{"formula": "AgCuIn2 intermetallic", "sg": "Pmm2, #25", "xc": "MACE-MPA-0 (machine-learned potential)", "remark": "without LO-TO splitting", "highest Γ-point phonon frequency [cm-1]": 167}
{"formula": "IrAu intermetallic", "sg": "Pm-3m, #221", "xc": "DFT-PBE", "remark": "without LO-TO splitting", "highest Γ-point phonon frequency [cm-1]": 166}
{"formula": "Ga2AlSb3", "sg": "I-4m2", "xc": "PET-OMat-S (machine-learned potential)", "remark": "without LO-TO splitting", "highest Γ-point phonon frequency [cm-1]": 321}
{"formula": "vanadium carbide (VC2)", "sg": "P6/mmm, #191", "case": "same cell size and shape as VB2", "xc": "DFT-PBE", "remark": "without LO-TO splitting", "highest Γ-point phonon frequency [cm-1]": 387}
{"formula": "tungsten tantalum carbide (W2TaC3)", "sg": "P-6m2, #187", "xc": "DFT (r2SCAN)", "remark": "without LO-TO splitting", "highest Γ-point phonon frequency [cm-1]": 717}
{"formula": "wurtzite CdS", "sg": "P63mc", "case": "+1% biaxial strain in the (0001) plane", "xc": "DFT-PBEsol", "remark": "without LO-TO splitting", "highest Γ-point phonon frequency [cm-1]": 292, "experiment": "CdS (F-43m): highest zone-centre phonon = 246 cm⁻¹ (film, 4.1 nm, 100 K, in situ resonant Raman)"}
{"formula": "rhombohedral aluminium carbide", "xc": "DFT-PBEsol", "remark": "without LO-TO splitting", "highest Γ-point phonon frequency [cm-1]": 857, "experiment": "highest zone-centre phonon = 864 cm⁻¹ (the highest of six Raman-active modes, at room temperature, by Raman spectroscopy, on a powder)"}
{"formula": "wurtzite zinc(II) oxide", "xc": "DFT-PBEsol", "remark": "without LO-TO splitting", "highest Γ-point phonon frequency [cm-1]": 535, "experiment": "highest zone-centre phonon = 551.7 cm⁻¹ (single crystal, 10 K, inelastic neutron scattering)"}
{"formula": "zinc-blende AlAs", "sg": "F-43m", "case": "+1.5% uniaxial strain along [001]", "xc": "DFT (LDA)", "remark": "without LO-TO splitting", "highest Γ-point phonon frequency [cm-1]": 362, "experiment": "unstrained AlAs (zinc blende, F-43m): highest zone-centre phonon = 363 cm⁻¹ (Raman)"}
{"formula": "B2 AuMg", "case": "uniaxial strain ε = -2.4% along [001]", "xc": "DFT-PBE", "remark": "without LO-TO splitting", "highest Γ-point phonon frequency [cm-1]": 206}
{"formula": "B2 AuLu", "case": "+1.5% biaxial strain parallel to (001)", "xc": "DFT-PBEsol", "remark": "without LO-TO splitting", "highest Γ-point phonon frequency [cm-1]": 86}
{"formula": "L12 LaPd3", "xc": "AM05", "remark": "without LO-TO splitting", "highest Γ-point phonon frequency [cm-1]": 160}
{"formula": "AlB2-type vanadium diboride", "xc": "DFT-PBEsol", "remark": "without LO-TO splitting", "highest Γ-point phonon frequency [cm-1]": 945}
{"formula": "scandium gallium aluminum nitride (ScGaAl2N4)", "sg": "P4mm, #99", "xc": "DFT-PBEsol", "remark": "without LO-TO splitting", "highest Γ-point phonon frequency [cm-1]": 741}
{"formula": "Ti", "sg": "P6/mmm", "case": "at 12 GPa", "xc": "PET-OMat-S (machine-learned potential)", "remark": "without LO-TO splitting", "highest Γ-point phonon frequency [cm-1]": 238}
{"formula": "hafnium tantalum carbide (Hf2TaC3)", "sg": "P-3m1, #164", "xc": "PET-OMAD-S (machine-learned potential)", "remark": "without LO-TO splitting", "highest Γ-point phonon frequency [cm-1]": 658}
{"formula": "Nb3W3Al2 intermetallic", "sg": "R32, #155", "xc": "PET-OMAD-S (machine-learned potential)", "remark": "without LO-TO splitting", "highest Γ-point phonon frequency [cm-1]": 313}
{"formula": "As2OSi2", "sg": "Cmc21, #36", "xc": "PET-OMAD-S (machine-learned potential)", "remark": "without LO-TO splitting", "highest Γ-point phonon frequency [cm-1]": 845}
{"formula": "TiNi2Zr intermetallic", "sg": "Fm-3m, #225", "case": "same cell size and shape as TiNi2Al", "xc": "DFT-PBEsol", "remark": "without LO-TO splitting", "highest Γ-point phonon frequency [cm-1]": 285}
{"formula": "Zn2Pb intermetallic", "sg": "Fm-3m, #225", "xc": "WC", "remark": "without LO-TO splitting", "highest Γ-point phonon frequency [cm-1]": 129}
{"formula": "mercury zinc telluride (Hg2ZnTe3)", "sg": "I-4m2, #119", "xc": "DFT (LDA)", "remark": "without LO-TO splitting", "highest Γ-point phonon frequency [cm-1]": 179}
{"formula": "cubic strontium fluoride", "case": "-2.4% biaxial strain in (001), no Poisson relaxation", "xc": "PET-OMat-S (machine-learned potential)", "remark": "without LO-TO splitting", "highest Γ-point phonon frequency [cm-1]": 298, "experiment": "unstrained SrF2 (fluorite, Fm-3m): highest zone-centre phonon = 383 cm⁻¹ (300 K)"}
{"formula": "rock-salt PbSe", "sg": "Fm-3m", "case": "-1.6% biaxial strain in the (001) plane", "xc": "DFT (LDA)", "remark": "without LO-TO splitting", "highest Γ-point phonon frequency [cm-1]": 65, "experiment": "unstrained PbSe (Fm-3m): zone-centre TO phonon = 44 cm⁻¹ (300 K)"}
{"formula": "gold indium oxide (AuInO2)", "sg": "P63/mmc, #194", "xc": "DFT-PBEsol", "remark": "without LO-TO splitting", "highest Γ-point phonon frequency [cm-1]": 659}
{"formula": "silver indium telluride (AgInTe2)", "sg": "I-42d, #122", "xc": "PET-OMAD-S (machine-learned potential)", "remark": "without LO-TO splitting", "highest Γ-point phonon frequency [cm-1]": 166, "experiment": "highest zone-centre phonon = 168 cm⁻¹ (far-infrared reflectivity)"}
{"formula": "Al3As2InSb2", "sg": "P-4m2, #115", "xc": "PBE+D3(BJ)", "remark": "without LO-TO splitting", "highest Γ-point phonon frequency [cm-1]": 352}
{"formula": "calcium arsenide (Ca2As)", "sg": "I4/mmm, #139", "xc": "DFT-PBEsol", "remark": "without LO-TO splitting", "highest Γ-point phonon frequency [cm-1]": 242}
{"formula": "stishovite (silicon dioxide)", "case": "P = 5 GPa", "xc": "DFT-PBEsol", "remark": "without LO-TO splitting", "highest Γ-point phonon frequency [cm-1]": 947, "experiment": "SiO2 (P42/mnm) at ambient pressure: highest zone-centre phonon = 966.2 cm⁻¹ (Raman)"}
{"formula": "rutile-type osmium dioxide", "xc": "PET-OMAD-S (machine-learned potential)", "remark": "without LO-TO splitting", "highest Γ-point phonon frequency [cm-1]": 728, "experiment": "highest zone-centre phonon = 727 cm⁻¹ (rutile, B2g, highest of Raman-active modes only, Raman scattering)"}
{"formula": "calcium chromate (CaCrO4)", "sg": "I41/amd, #141", "xc": "PET-OMAD-S (machine-learned potential)", "remark": "without LO-TO splitting", "highest Γ-point phonon frequency [cm-1]": 924}
{"formula": "pyrite-type platinum dibismuthide", "xc": "PET-OMAD-S (machine-learned potential)", "remark": "without LO-TO splitting", "highest Γ-point phonon frequency [cm-1]": 141}
{"formula": "cubic gallium antimonide", "case": "+2% biaxial strain in (001), no Poisson relaxation", "xc": "DFT-PBEsol", "remark": "without LO-TO splitting", "highest Γ-point phonon frequency [cm-1]": 210, "experiment": "unstrained GaSb (zinc blende, F-43m): highest zone-centre phonon = 225.6 cm⁻¹ (Raman scattering)"}